{"formula": "Ga3Al3Sb4As2", "sg": "Pmm2", "xc": "PBEsol", "formation energy [eV atom⁻¹]": -0.17}
{"formula": "NbMoSi4", "sg": "Cmme", "xc": "PET-OMAD-S (machine-learned potential)", "mean atomic volume [A^3/atom]": 13.8}
{"formula": "PTO (PbTiO3)", "sg": "R3m", "case": "fixed BaTiO3 cell", "xc": "PBE", "minimum optical phonon frequency ω_min at the Γ point (imaginary modes negative) [cm⁻¹]": 57.03}
{"formula": "Sr2Cu2SiGe", "sg": "Pmm2", "xc": "PBEsol", "density of states N(E) averaged over approximately EF ± 0.2 eV [states/eV per atom]": 0.574}
{"formula": "WVC2", "sg": "Pmm2", "xc": "SCAN", "calculated band gap [eV]": 0.00}
{"formula": "kochkarite (PbBi4Te7)", "sg": "P-3m1", "case": "+1.5% biaxial strain in the (0001) plane", "xc": "PBE+D3(BJ)", "remark": "doubtful: the gap is so narrow that the bands may be inverted", "effective mass of electrons [m_e]": 0.11, "experiment": "PbBi4Te7 (P-3m1): electron mass 0.29 m_e (effective carrier mass, strongly degenerate n-type, plasma edge reflectivity)"}
{"formula": "ScGaAl2S6", "sg": "R3", "xc": "MACE-MPA-0 (machine-learned potential)", "minimum optical phonon frequency ω_min at the Γ point (imaginary modes negative) [cm⁻¹]": 104.8}
{"formula": "NaCl-type scandium phosphide", "xc": "PBE", "mean atomic volume [A^3/atom]": 18.8, "experiment": "volume 18.74 Å³/atom (diffraction)"}
{"formula": "InGaAl2N4", "sg": "P-42m", "xc": "PET-OMat-S (machine-learned potential)", "K0 [GPa]": 165}
{"formula": "LaSnAlTiO6", "sg": "F-43m", "xc": "PBEsol", "formation energy [eV atom⁻¹]": -2.88}
{"formula": "body-centered cubic ruthenium metal", "xc": "r2SCAN", "mean atomic volume [A^3/atom]": 13.9, "experiment": "Ru (P63/mmc): volume 13.57 Å³/atom (diffraction)"}
{"formula": "SnSi4C2Ge3", "sg": "Cm", "xc": "r2SCAN", "density of states N(E) averaged over approximately EF ± 0.2 eV [states/eV per atom]": 0.038}